Computed values

Task: estimate the r²SCAN result for GdSnAl3 intermetallic (I4mm) (on the lattice of GdGaAl3) (remark: without LO-TO splitting).
Answer: top zone-centre optical mode 422 cm⁻¹

Task: estimate the PET-OMAD-S (machine-learned potential) result for Hg7Cu intermetallic (Fmmm) (remark: without LO-TO splitting).
Answer: top zone-centre optical mode 149 cm⁻¹

Q: What does SevenNet-0+D3(BJ) (machine-learned potential) give for the calcium aluminum tantalum oxide Ca2AlTaO6 (Fm-3m) (remark: without LO-TO splitting)?
A: The top zone-centre optical mode is 942 cm⁻¹.

Task: estimate the rVV10 result for 3R-MoS2 (R3m) (+1.2% shear strain between [1-100] and [0001]) (remark: without LO-TO splitting).
Answer: top zone-centre optical mode 441 cm⁻¹
Experiment gives unstrained MoS2 (P63/mmc) a highest zone-centre phonon of 470 cm⁻¹ (300 K, infrared reflectivity).

Q: What does GGA-PBEsol give for β-Ge3N4 (P63/m) (at 15 GPa) (remark: without LO-TO splitting)?
A: The top zone-centre optical mode is 969 cm⁻¹.
Experimentally, Ge3N4 (Fd-3m) at ambient pressure has a highest zone-centre phonon of 854 cm⁻¹ (polycrystal, Raman).

Q: What does r2SCAN+D3(BJ) give for Ga2Ge2O7 (C2/m) (remark: without LO-TO splitting)?
A: The top zone-centre optical mode is 1097 cm⁻¹.

Task: estimate the HSE result for VIrPb intermetallic (F-43m) (remark: without LO-TO splitting).
Answer: top zone-centre optical mode 184 cm⁻¹

Q: What does GGA-PBEsol give for CuSnF6 (P-1) (-1.5% uniaxial strain along [010]) (remark: without LO-TO splitting)?
A: The top zone-centre optical mode is 581 cm⁻¹.

Task: estimate the r²SCAN result for the magnesium zinc oxide MgZn4O5 (I-4m2) (remark: without LO-TO splitting).
Answer: top zone-centre optical mode 624 cm⁻¹

Q: What does HISS give for CsRbHOCl (P1) (-0.75% biaxial strain in the (001) plane) (remark: doubtful: the cell may not be fully relaxed; without LO-TO splitting)?
A: The top zone-centre optical mode is 3951 cm⁻¹.

Task: estimate the r²SCAN result for Cd2GeSiAs4 (I-4) (remark: without LO-TO splitting).
Answer: top zone-centre optical mode 376 cm⁻¹

Task: estimate the r²SCAN result for Cu2GaSbSe4 (I-42m) (remark: without LO-TO splitting).
Answer: top zone-centre optical mode 229 cm⁻¹

Task: estimate the PET-OMAD-S (machine-learned potential) result for the yttrium nickel silicide YNi2Si2 (I4/mmm) (-1% biaxial strain in the (110) plane) (remark: without LO-TO splitting).
Answer: top zone-centre optical mode 415 cm⁻¹

Task: estimate the HSE result for Cu2Co2PtNi intermetallic (P4/mmm) (remark: doubtful; without LO-TO splitting).
Answer: top zone-centre optical mode 234 cm⁻¹

Task: estimate the MACE-MPA-0 (machine-learned potential) result for TiGaAl (P4/nmm) (remark: without LO-TO splitting).
Answer: top zone-centre optical mode 311 cm⁻¹

Task: estimate the r²SCAN result for YZnNiSn2 intermetallic (I-4m2) (remark: without LO-TO splitting).
Answer: top zone-centre optical mode 210 cm⁻¹

Q: What does GGA-PBEsol give for the barium copper oxide BaCu2O2 (I41/amd) (+4.5% shear strain between [001] and [100]) (remark: without LO-TO splitting)?
A: The top zone-centre optical mode is 611 cm⁻¹.

Q: What does r²SCAN give for MgCuAl4 (C2/m) (on the lattice of MgAgAl4) (remark: without LO-TO splitting)?
A: The top zone-centre optical mode is 319 cm⁻¹.

Task: estimate the r²SCAN result for NiAs-type RhBi (P63/mmc) (remark: without LO-TO splitting).
Answer: top zone-centre optical mode 197 cm⁻¹

Task: estimate the r2SCAN+D3(BJ)-ATM result for Ca2CdSeO6 (R-3) (remark: without LO-TO splitting).
Answer: top zone-centre optical mode 720 cm⁻¹

Task: estimate the GGA-PBEsol result for ZnPd2Cu intermetallic (Fm-3m) (remark: without LO-TO splitting).
Answer: top zone-centre optical mode 219 cm⁻¹

Q: What does PET-OMAD-S (machine-learned potential) give for zincblende SiGe (F-43m) (at 3 GPa) (remark: without LO-TO splitting)?
A: The top zone-centre optical mode is 418 cm⁻¹.
Experimentally, Si0.5Ge0.5 (diamond-type random alloy, Fd-3m) has a highest zone-centre phonon of 490 cm⁻¹ (film, 300 K, Raman scattering).

Q: What does DFT-LDA give for TaNi2Si2 (I4/mmm) (remark: without LO-TO splitting)?
A: The top zone-centre optical mode is 570 cm⁻¹.

Task: estimate the SevenNet-l3i5+D3(BJ) (machine-learned potential) result for the lanthanum gold oxide LaAuO (P4/nmm) (remark: without LO-TO splitting).
Answer: top zone-centre optical mode 409 cm⁻¹

Q: What does GGA-PBEsol give for the gallium vanadium oxide GaVO4 (I-4) (at 6 GPa) (remark: without LO-TO splitting)?
A: The top zone-centre optical mode is 882 cm⁻¹.

Q: What does optB88-vdW give for SnSeS4 (P2/m) (remark: without LO-TO splitting)?
A: The top zone-centre optical mode is 327 cm⁻¹.

Task: estimate the DFT-LDA result for SiCl3 (R-3) (at 6 GPa) (remark: without LO-TO splitting).
Answer: top zone-centre optical mode 658 cm⁻¹

Q: What does rVV10 give for Ge2SSe3 (P-1) (remark: without LO-TO splitting)?
A: The top zone-centre optical mode is 288 cm⁻¹.

Task: estimate the PET-OMat-S+D3(BJ) (machine-learned potential) result for CaAg2SiTe4 (I-42m) (remark: doubtful: it relaxed to a cell whose proportions differ from the given one's by over 8%; without LO-TO splitting).
Answer: top zone-centre optical mode 348 cm⁻¹

Q: What does GGA-PBEsol give for the tungsten oxide WO3 (Pm-3m) (+2.25% shear strain between [001] and [110]) (remark: without LO-TO splitting)?
A: The top zone-centre optical mode is 598 cm⁻¹.

Task: estimate the PET-OMat-S (machine-learned potential) result for HgSnSeTe (P3m1) (remark: without LO-TO splitting).
Answer: top zone-centre optical mode 156 cm⁻¹

Q: What does r²SCAN give for SrMg2Bi2 intermetallic (I4/mmm) (-2% biaxial strain in the (001) plane) (remark: without LO-TO splitting)?
A: The top zone-centre optical mode is 263 cm⁻¹.